First-principles data

## Zn<sub>3</sub>S<sub>2</sub>Te (I-4m2), -4.5% biaxial strain in the (001) plane, other dimensions held
SevenNet-0 (machine-learned potential) results
remark: without LO-TO splitting
top zone-centre optical mode: 303 1/cm

## B3 aluminum phosphide, +3.38% shear strain between [110] and [001]
GFN1-xTB (tight binding) results
remark: without LO-TO splitting
top zone-centre optical mode: 379 1/cm
experiment: unstrained AlP (zincblende, F-43m): zone-centre TO phonon = 54.5 meV

## ordered AlAs<sub>0.5</sub>Sb<sub>0.5</sub> (R3m), +2% uniaxial strain along [11-20], other dimensions held
PET-MAD-S 1.6 (machine-learned potential) results
remark: without LO-TO splitting
top zone-centre optical mode: 348 1/cm

## ordered In<sub>0.5</sub>Ga<sub>0.5</sub>P<sub>0.5</sub>As<sub>0.5</sub> (R3m)
PET-OMAD-S (machine-learned potential) results
remark: without LO-TO splitting
top zone-centre optical mode: 336 1/cm

## Pt<sub>7</sub>Ag (Fm-3m)
GFN1-xTB (tight binding) results
remark: without LO-TO splitting
top zone-centre optical mode: 181 1/cm

## c-hafnia
PET-MAD-S 1.6 (machine-learned potential) results
remark: without LO-TO splitting
top zone-centre optical mode: 599 1/cm
experiment: HfO2 (monoclinic, P21/c): highest zone-centre phonon = 774 cm⁻¹ (highest Raman-active mode, Raman spectroscopy)

## chromium(II) bromide (CrBr<sub>2</sub>) (C2/m), at 3 GPa
DFT-LDA results
remark: not the ground state; doubtful: it relaxed to a cell whose proportions differ from the given one's by over 8%; without LO-TO splitting
top zone-centre optical mode: 254 1/cm

## CaMgFeH<sub>6</sub> (F-43m)
DFT-LDA results
remark: without LO-TO splitting
top zone-centre optical mode: 1838 1/cm

## rutile SnO2 (P42/mnm), +2.4% biaxial strain in the (110) plane
rigid-ion Morse (force field) results
remark: without LO-TO splitting
top zone-centre optical mode: 824 1/cm
experiment: unstrained SnO2 (P42/mnm): highest zone-centre phonon = 781 cm⁻¹ (Raman)

## CdZn<sub>2</sub>S<sub>3</sub> (P3m1), +2.4% biaxial strain in the (0001) plane, other dimensions held
GGA-PBE results
remark: without LO-TO splitting
top zone-centre optical mode: 308 1/cm

## InGaS2 (R3m), +1% biaxial strain in the (0001) plane
MACE-MPA-0+D3(BJ) (machine-learned potential) results
remark: without LO-TO splitting
top zone-centre optical mode: 314 1/cm

## Sn<sub>2</sub>GeSe<sub>6</sub> (P-31m), -1.2% biaxial strain in the (0001) plane
DFT-LDA results
remark: without LO-TO splitting
top zone-centre optical mode: 269 1/cm

## graphite (C) (P63/mmc), +2% biaxial strain in the (0001) plane
vdW-DF results
remark: without LO-TO splitting
top zone-centre optical mode: 1392 1/cm
experiment: unstrained C (hexagonal graphite, P63/mmc): highest zone-centre phonon = 1588 cm⁻¹ (infrared spectroscopy)

## ordered Cd<sub>0.5</sub>Zn<sub>0.5</sub>Ga<sub>2</sub>O<sub>4</sub> (F-43m)
GFN1-xTB (tight binding) results
remark: without LO-TO splitting
top zone-centre optical mode: 530 1/cm

## CuZn<sub>2</sub>GaS<sub>4</sub> (I-42m), +2% uniaxial strain along [001], other dimensions held
r²SCAN results
remark: without LO-TO splitting
top zone-centre optical mode: 345 1/cm

## L12 Pt<sub>3</sub>Ag, +1.5% biaxial strain in the (110) plane, other dimensions held
EAM (force field) results
remark: without LO-TO splitting
top zone-centre optical mode: 180 1/cm